With DFT-PBEsol, we obtain for T′-phase lanthanum copper oxide (ε_[100] = +1.5%, uniaxial) a mean atomic volume of 14.1 Å³/atom. In the lab, unstrained La2CuO4 (Cmce) shows a volume of 13.58 Å³/atom (diffraction).

With PET-OMat-S (machine-learned potential), we obtain for strontium zirconium oxide (space group Imma, #74) a mean atomic volume of 15.8 Å³/atom. In experiments on SrZrO3 (Pnma), the volume is 13.79 Å³/atom (diffraction).

Calculations on SnTaS8 (space group P422, #89) with PET-OMat-S (machine-learned potential) yield a mean atomic volume of 22.3 Å³/atom.

With Stillinger-Weber (force field), we obtain for 4H-zinc(II) sulfide a mean atomic volume of 19.7 Å³/atom. In experiments on it, the volume is 19.81 Å³/atom (4-layer polytype, diffraction).

Calculations on PtCu (space group Pm-3m) with DFT (LDA) yield a mean atomic volume of 12.8 Å³/atom.

Calculations on zinc-blende magnesium sulphide with rVV10 yield a mean atomic volume of 22.9 Å³/atom. As measured, MgS (Fm-3m) has a volume of 17.61 Å³/atom (diffraction).

With DFT (r2SCAN), we obtain for YScSi2O7 (space group C2) (+2.4% biaxial strain in the (001) plane) a mean atomic volume of 12.4 Å³/atom.

With PET-OMat-S+D3(BJ) (machine-learned potential), we obtain for InGa5P3As3 (space group P3m1) (at 1.5 GPa) a mean atomic volume of 22.0 Å³/atom.